Computed values

Task: estimate the DFT-PBEsol result for hexagonal ZrP2 (space group #191).
Answer: mass density 5.325 g/cm3, avg. NN distance r_NN 2.523 Å, a-axis length 4.060 Å, lattice parameter c 3.347 Å and mean Zr-site bond distance (CN = 12) 2.880 Å
In the lab, ZrP2 (Pnma) shows a density of 5.098 g/cm³ (X-ray).

Task: estimate the DFT-PBE result for cubic Ba4Sn3PbO12 (space group #229).
Answer: mass density 7.153 g/cm3, avg. NN distance r_NN 2.269 Å, a-axis length 8.461 Å and mean Pb-site bond distance (CN = 6) 2.169 Å

Task: estimate the DFT-PBEsol result for trigonal NbSi2C2Sn (space group #156).
Answer: mass density 5.518 g/cm3, avg. NN distance r_NN 2.026 Å, a-axis length 3.148 Å, lattice parameter c 10.23 Å and mean Nb-site bond distance (CN = 3) 2.642 Å

Q: What does DFT-r2SCAN give for tetragonal BaCaZr2O6 (space group #123)?
A: The mass density is 5.259 g/cm3, the avg. NN distance r_NN is 2.237 Å, the a-axis length is 4.160 Å, the lattice parameter c is 8.316 Å and the mean Zr-site bond distance (CN = 6) is 2.080 Å.

Task: estimate the DFT-PBEsol result for orthorhombic PbZnAsI (space group #25).
Answer: mass density 5.908 g/cm3, avg. NN distance r_NN 2.587 Å, a-axis length 4.217 Å, length of lattice vector b 4.252 Å, lattice parameter c 7.437 Å and mean Pb-site bond distance (CN = 4) 3.119 Å

Task: estimate the DFT-PBE result for rhombohedral InB4N4P (space group #160).
Answer: mass density 4.602 g/cm3, avg. NN distance r_NN 1.674 Å, a-axis length 2.713 Å, lattice parameter c 41.60 Å and mean In-site bond distance (CN = 4) 2.619 Å

Task: estimate the DFT-PBEsol result for Ag2SiF6 (space group Fm-3m).
Answer: mass density 5.348 g/cm3, avg. NN distance r_NN 1.930 Å, a-axis length 7.631 Å and mean Ag-site bond distance (CN = 12) 2.705 Å

Task: estimate the DFT-PBEsol result for rock-salt HgTe (initially in the B1 phase).
Answer: mass density 10.04 g/cm3, avg. NN distance r_NN 3.005 Å, a-axis length 6.010 Å and shortest Hg nearest-neighbor distance 3.005 Å
In experiments on HgTe (coloradoite, F-43m), the density is 8.0855 g/cm³ (X-ray).

Q: What does DFT-PBE give for 3C-SiC (space group #216) (uniaxial [001] strain of -0.5%)?
A: The mass density is 3.179 g/cm3, the avg. NN distance r_NN is 1.895 Å, the distance from carbon to the closest atom in its first coordination shell is 1.895 Å, the distance from C to its farthest first-shell neighbor is 1.895 Å and the average transverse strain is 0.126 %.
As measured, unstrained SiC (3C, F-43m) has a density of 3.2 g/cm³ (300 K).

Q: What does DFT-PBE give for tetragonal NaCa2V3O10 (space group #123)?
A: The mass density is 3.519 g/cm3, the avg. NN distance r_NN is 1.957 Å, the a-axis length is 3.675 Å, the lattice parameter c is 14.53 Å and the average first-shell bond length around the V site is 1.838 Å.

Q: What does DFT-PBE give for KNaPbN2 (space group P-4m2)?
A: The mass density is 4.545 g/cm3, the avg. NN distance r_NN is 2.467 Å, the a-axis length is 4.104 Å, the lattice parameter c is 6.450 Å and the mean Na-site bond distance (CN = 4) is 2.356 Å.

Task: estimate the DFT-PBE result for tetragonal PdGa2 (space group #140).
Answer: mass density 8.052 g/cm3, avg. NN distance r_NN 2.672 Å, a-axis length 6.061 Å and mean Pd-site bond distance (CN = 10) 2.690 Å

Task: estimate the DFT-PBE result for ReTeMoO9 (space group Amm2).
Answer: mass density 4.842 g/cm3, avg. NN distance r_NN 1.829 Å, a-axis length 3.788 Å, length of lattice vector b 5.558 Å, lattice parameter c 18.04 Å and mean Re-site bond distance (CN = 4) 1.824 Å

Q: What does DFT-PBE give for cubic FeIrMn2 (space group #225) (uniaxial [001] strain of +0.5%)?
A: The mass density is 11.66 g/cm3, the avg. NN distance r_NN is 2.548 Å, the distance from manganese to the closest atom in its first coordination shell is 2.548 Å, the distance from Mn to its farthest first-shell neighbor is 2.548 Å and the average transverse strain is -0.213 %.

Task: estimate the DFT-PBEsol result for tetragonal CuCo3 (space group #123).
Answer: mass density 9.396 g/cm3, avg. NN distance r_NN 2.436 Å, a-axis length 2.455 Å, lattice parameter c 7.049 Å and mean Co-site bond distance (CN = 12) 2.458 Å

Q: What does DFT-r2SCAN give for Na4HgSb2 (space group R-3m)?
A: The mass density is 3.771 g/cm3, the avg. NN distance r_NN is 2.970 Å, the a-axis length is 5.396 Å, the lattice parameter c is 28.09 Å and the average first-shell bond length around the Sb site is 2.663 Å.

Task: estimate the DFT-PBEsol result for rhombohedral Ta3W2C3Si2 (space group #160).
Answer: mass density 12.96 g/cm3, avg. NN distance r_NN 2.251 Å, a-axis length 3.060 Å, lattice parameter c 47.53 Å and mean W-site bond distance (CN = 3) 2.099 Å

Task: estimate the DFT-PBEsol result for AgTaO3 (space group R-3c).
Answer: mass density 9.359 g/cm3, avg. NN distance r_NN 2.066 Å, a-axis length 5.477 Å, lattice parameter c 13.80 Å and mean Ag-site bond distance (CN = 6) 2.591 Å
As measured, AgTaO3 (perovskite type) has a density of 9.244 g/cm³ (X-ray cell volume).

Task: estimate the DFT-PBEsol result for hexagonal close-packed Li.
Answer: mass density 0.565 g/cm3, avg. NN distance r_NN 3.065 Å, a-axis length 3.069 Å and mean Li-site bond distance (CN = 12) 3.067 Å
When it is measured, the density is 0.544 g/cm³ (hcp, 78 K, X-ray diffraction) and a = 3.111 Å (hexagonal).

Q: What does DFT-PBEsol give for monoclinic Mg4Zn3O7 (space group #12) (C2/m configuration, 43% heteroatomic pairs)?
A: The mass density is 5.052 g/cm3, the avg. NN distance r_NN is 2.106 Å, the a-axis length is 13.06 Å, the length of lattice vector b is 3.004 Å, the lattice parameter c is 7.327 Å and the β angle of the conventional unit cell is 112.0 degrees.

Q: What does DFT-PBE give for chalcopyrite LiInSe2 (space group I-42d)?
A: The mass density is 4.292 g/cm3, the avg. NN distance r_NN is 2.586 Å, the a-axis length is 6.040 Å, the lattice parameter c is 11.87 Å and the mean Se-site bond distance (CN = 4) is 2.600 Å.
In the lab, it shows a = 5.807, c = 11.81 Å (powder). In the lab, LiInSe2 (orthorhombic, Pna21) shows a density of 4.47 g/cm³.

Task: estimate the DFT-PBE result for Sc2Ru3Cu3C2 (space group P4mm).
Answer: mass density 7.591 g/cm3, avg. NN distance r_NN 2.142 Å, a-axis length 4.048 Å and lattice parameter c 8.112 Å

Q: What does DFT-r2SCAN give for Ag2TaNbO6 (space group C2)?
A: The mass density is 6.113 g/cm3, the avg. NN distance r_NN is 1.990 Å, the a-axis length is 5.424 Å, the length of lattice vector b is 9.319 Å, the lattice parameter c is 6.460 Å and the β angle of the conventional unit cell is 103.1 degrees.

Task: estimate the PBE+D3(BJ) result for 4H-SnS2 (space group #186).
Answer: mass density 4.481 g/cm3, avg. NN distance r_NN 2.582 Å, a-axis length 3.666 Å, lattice parameter c 11.64 Å and shortest Sn nearest-neighbor distance 2.581 Å
In experiments on it, a = 3.65, c = 11.8 Å (berndtite-4H). In experiments on SnS2 (berndtite (beta), P-3m1), the density is 4.46 g/cm³.

Q: What does DFT-PBEsol give for cubic PdFe (space group #221) (remark: not the ground state)?
A: The mass density is 9.990 g/cm3, the avg. NN distance r_NN is 2.597 Å, the a-axis length is 2.999 Å and the mean Pd-site bond distance (CN = 8) is 2.597 Å.

Q: What does DFT-PBEsol give for rhombohedral CdMnSSe (space group #160) (remark: not the ground state)?
A: The mass density is 5.957 g/cm3, the avg. NN distance r_NN is 2.636 Å, the a-axis length is 3.791 Å, the lattice parameter c is 18.71 Å and the mean Cd-site bond distance (CN = 6) is 2.755 Å.

Task: estimate the DFT-PBEsol result for FeF2 (space group P42/mnm) (remark: not the ground state).
Answer: mass density 4.398 g/cm3, avg. NN distance r_NN 2.020 Å, a-axis length 5.032 Å, lattice parameter c 2.799 Å and mean Fe-site bond distance (CN = 6) 2.060 Å
As measured, it has a density of 4.28 g/cm³ (rutile) and a = 4.67, c = 3.3 Å (rutile type).

Q: What does DFT-PBE give for monoclinic In2GaAlAs4 (space group #6)?
A: The mass density is 4.913 g/cm3, the avg. NN distance r_NN is 2.532 Å, the a-axis length is 6.917 Å, the length of lattice vector b is 4.196 Å, the lattice parameter c is 7.291 Å and the β angle of the conventional unit cell is 90.01 degrees.

Q: What does DFT-PBEsol give for bcc Mg?
A: The mass density is 1.791 g/cm3, the avg. NN distance r_NN is 3.082 Å, the a-axis length is 3.559 Å and the mean Mg-site bond distance (CN = 8) is 3.082 Å.
As measured, Mg (phase not stated) has a density of 1.74 g/cm³ (hexagonal).

Q: What does PBE+D3(BJ) give for ScB5P6 (space group Amm2)?
A: The mass density is 2.538 g/cm3, the avg. NN distance r_NN is 1.901 Å, the a-axis length is 6.242 Å, the length of lattice vector b is 3.249 Å, the lattice parameter c is 18.38 Å and the mean Sc-site bond distance (CN = 3) is 2.327 Å.

Task: estimate the DFT-PBEsol result for Fe4Co3Ni (space group Cmmm) (-1% biaxial strain in the (001) plane).
Answer: mass density 8.701 g/cm3, avg. NN distance r_NN 2.403 Å and distance from iron to the closest atom in its first coordination shell 2.397 Å

Task: estimate the DFT-PBEsol result for La2MnN2Cl2 (space group I4/mmm).
Answer: mass density 5.914 g/cm3, avg. NN distance r_NN 2.418 Å, a-axis length 3.924 Å, lattice parameter c 15.74 Å and mean La-site bond distance (CN = 4) 2.536 Å